CuAl2Cr3S8 in R3m by DFT-r2SCAN -> largest local spin moment inside an integration sphere 2.73 μ_B
platinum manganese in P4/mmm by DFT-r2SCAN -> largest local spin moment inside an integration sphere 4.04 μ_B [experiment: ordered moment 4.3 μB (powder, for Mn, 295 K, neutron diffraction)]